Simulation summary

According to SevenNet-l3i5 (machine-learned potential), tetragonal ordered CdS0.6Se0.4 (space group I-4m2) (+1% [001] uniaxial strain) has a mean atomic volume of 27.7 Å³/atom.
At the DFT (LDA) level, V2AlC MAX phase (space group P6_3/mmc) ((11-20) biaxial strain, ε = -1%) shows a mean atomic volume of 11.3 Å³/atom.
According to MS-B86bl, cubic ordered Zr3Sn0.5Si0.5 (space group Pm-3) has a mean atomic volume of 21.2 Å³/atom.
At the rev-vdW-DF2 level, rhombohedral SiSb2Se4 (space group R-3m) shows a mean atomic volume of 25.1 Å³/atom.
According to MACE-MPA-0+D3(BJ) (machine-learned potential), Cs2PbZn2S4 (space group C2/m) has a mean atomic volume of 27.5 Å³/atom.
According to r2SCAN+SOC, tetragonal Zr6WPt (space group I4/mmm) has a mean atomic volume of 20.7 Å³/atom.
According to DFT (LDA), hexagonal Mg3AlB8 (space group P6/mmm) has a mean atomic volume of 8.9 Å³/atom.
In experiments on KN3 (I4/mcm), the volume is 16.62 Å³/atom (diffraction). At the DFT-r2SCAN level, rhombohedral KN3 (space group R-3m) shows a mean atomic volume of 20.3 Å³/atom.
According to HISS, tetragonal Y2BiO2 (space group I4/mmm) has a mean atomic volume of 20.1 Å³/atom.
At the DFT-r2SCAN level, rhombohedral ordered Nb0.5Ta0.5C (space group R-3m) shows a mean atomic volume of 11.2 Å³/atom.
According to rigid-ion Morse (force field), brownmillerite Ca2Al2O5 has a mean atomic volume of 11.2 Å³/atom.
Experiment gives RuB2 (Pmmn) a volume of 8.97 Å³/atom (diffraction). At the PET-OMAD-S (machine-learned potential) level, ReB2-type RuB2 shows a mean atomic volume of 8.8 Å³/atom.